{"formula": "Ba₃YSb₃", "sg": "C2/c", "xc": "HSEsol", "calculated maximum gap around the Fermi energy [eV]": 0.663, "calculated HOMO-LUMO gap [eV]": 0.663}
{"formula": "Rb2LaBiSe4", "sg": "P2/m", "case": "neutral Bi-on-La antisite, 32-atom cell", "xc": "HSE", "calculated maximum gap around the Fermi energy [eV]": 2.261, "calculated HOMO-LUMO gap [eV]": 2.261}
{"formula": "Mg₂HfSnO₆", "sg": "R3", "xc": "HSE", "calculated maximum gap around the Fermi energy [eV]": 5.745, "calculated HOMO-LUMO gap [eV]": 5.745}
{"formula": "SnSi3Ge4", "sg": "Fmm2", "case": "In substituting for Sn, 1 in 4", "xc": "HSE", "remark": "doubtful: the cell isn't fully relaxed", "calculated maximum gap around the Fermi energy [eV]": 0.845, "calculated HOMO-LUMO gap [eV]": 0.000}
{"formula": "Pt₃SnSeS₇", "sg": "Cm", "case": "neutral interstitial F, 24-site supercell", "xc": "HSE06+D3(BJ)", "calculated maximum gap around the Fermi energy [eV]": 0.992, "calculated HOMO-LUMO gap [eV]": 0.000}
{"formula": "CdSnO₂", "sg": "P2₁/m", "case": "Sb-on-Sn substitution (site 1 of 2), sublattice concentration 1/8", "xc": "HSE06+D3(BJ)", "calculated maximum gap around the Fermi energy [eV]": 1.432, "calculated HOMO-LUMO gap [eV]": 0.000}
{"formula": "GdTl₉Te₆", "sg": "I4/m", "case": "Cd-on-Tl substitution (9-fold site), sublattice concentration 1/18", "xc": "r²SCAN", "calculated maximum gap around the Fermi energy [eV]": 0.459, "calculated HOMO-LUMO gap [eV]": 0.000}
{"formula": "Ga₃Al₂B₃P₈", "sg": "P222", "case": "Sn-on-Ga substitution (site 2 of 2), sublattice concentration 1/6", "xc": "GGA-PBEsol", "calculated maximum gap around the Fermi energy [eV]": 0.663, "calculated HOMO-LUMO gap [eV]": 0.000}
{"formula": "AuSbS₂", "sg": "P-1", "case": "neutral vacancy on the S sublattice (3-fold site), 32-site supercell", "xc": "r²SCAN", "calculated maximum gap around the Fermi energy [eV]": 0.873, "calculated HOMO-LUMO gap [eV]": 0.873}
{"formula": "mercury(II) telluride", "sg": "P3₂21", "xc": "rVV10", "calculated maximum gap around the Fermi energy [eV]": 0.710, "calculated HOMO-LUMO gap [eV]": 0.710, "measured": "HgTe (phase not stated): band gap = 0.0 eV (zero-gap material)"}
{"formula": "ZrSn₂PtS₈", "sg": "C2/m", "case": "In-on-Sn substitution, sublattice concentration 1/4", "xc": "HSE", "calculated maximum gap around the Fermi energy [eV]": 1.355, "calculated HOMO-LUMO gap [eV]": 0.000}
{"formula": "ordered InP₀.₆As₀.₄", "sg": "C2", "case": "Zn-on-In substitution (site 3 of 3), sublattice concentration 1/20", "xc": "HSE", "remark": "doubtful: the k-mesh, or the interpolation on it, may be too coarse", "calculated maximum gap around the Fermi energy [eV]": 0.982, "measured": "InP0.6As0.4 (alloy, F-43m): band gap = 0.93 eV (film, 4 K, photoluminescence)"}